DFT results

r2SCAN+SOC run on UNiBi2 [P4/nmm] (remark: not the ground state) finished: net magnetization = 0.5 μ_B/atom
r2SCAN meta-GGA run on FeCo4Pt [P6/mmm] finished: net magnetization = 1.8 μ_B/atom
HSE06 hybrid DFT run on monoclinic Ba₂MnP₂O₈ [C2/m], +1.6% biaxial strain parallel to (001), zero out-of-plane strain finished: net magnetization = 0.4 μ_B/atom
SCAN+rVV10 run on Ta3FeCo7Sn [R3m], at 6 GPa finished: net magnetization = 0.8 μ_B/atom
r2SCAN meta-GGA run on L21 Co₂MnGa finished: net magnetization = 1.1 μ_B/atom; vs experiment: saturation moment per atom = 1.01 μB (L21, spontaneous magnetisation at 4.2 or 5 K)
r2SCAN+D3(BJ)-ATM run on Nb2SnVS8 [Pmm2] (remark: doubtful) finished: net magnetization = 0.2 μ_B/atom
DFT-LDA run on cubic NbMnRuGa [F4̄3m], -4.5% biaxial strain parallel to (001), zero out-of-plane strain finished: net magnetization = 0.1 μ_B/atom
optB88-vdW+SOC run on UCoGa [P-62m], +1.6% biaxial strain in the (0001) plane finished: net magnetization = 0.3 μ_B/atom; vs experiment: unstrained UCoGa (P-62m): saturation moment per atom = 0.2167 μB (spontaneous magnetization)
HSE06 hybrid DFT run on wolframite-type NiMoO4 [P2/c], +1.6% uniaxial strain along [010], other dimensions held finished: net magnetization = 0.3 μ_B/atom
DFT-LDA run on hexagonal Co₂B [P6₃/mmc] finished: net magnetization = 0.3 μ_B/atom; vs experiment: Co2B (Al2Cu type, I4/mcm): saturation moment per atom = 0.507 μB (bulk magnetic measurements)
TM run on 1T-VTe₂, -0.5% strain applied along the [0001] axis finished: net magnetization = 0.4 μ_B/atom
optPBE-vdW run on rhombohedral Fe₆Si [R3̄m], FM ordering finished: net magnetization = 1.8 μ_B/atom
WC run on cubic SrVO3 [Pm-3m] (remark: doubtful: the k-mesh, or the interpolation on it, may be too coarse) finished: net magnetization = 0.1 μ_B/atom
r2SCAN meta-GGA run on Ni5Si [Pmmn], spins ferromagnetic (remark: doubtful) finished: net magnetization = 0.3 μ_B/atom
DFT (PBEsol) run on monoclinic Cr₂Fe₅Pd₃ [P2/m] (remark: doubtful) finished: net magnetization = 0.9 μ_B/atom
LAK run on cubic MnCo₇ [Fm3̄m], biaxial ε∥ = +2%, (001) plane finished: net magnetization = 2.0 μ_B/atom
r2SCAN meta-GGA run on orthorhombic CrZrTaC₃ [Imm2] finished: net magnetization = 0.4 μ_B/atom
WC run on rhombohedral CuCrTe₂ [R3̄m], pressurized to 8 GPa finished: net magnetization = 0.5 μ_B/atom
HSE06 hybrid DFT run on monoclinic Cu₂GaMnSe₄ [C2] finished: net magnetization = 0.5 μ_B/atom
r2SCAN meta-GGA run on rhombohedral BaMoF₆ [R3̄], [112̄0], [0001] shear strain component = +1.12% finished: net magnetization = 0.2 μ_B/atom
DFT (PBEsol) run on FeAlSn [I4mm], +2.25% biaxial strain in the (001) plane finished: net magnetization = 0.3 μ_B/atom
DFT (PBEsol) run on monoclinic Gd₂Ti₂O₇ [C2/m] finished: net magnetization = 1.3 μ_B/atom
r2SCAN+rVV10 run on tetragonal Ni₅LiP [P4/mmm], +4.5% strain applied along the [110] axis finished: net magnetization = 0.2 μ_B/atom
BLYP run on monoclinic CrTi₂NbN₄ [Cm], ↑↑↓ spin order finished: net magnetization = 0.1 μ_B/atom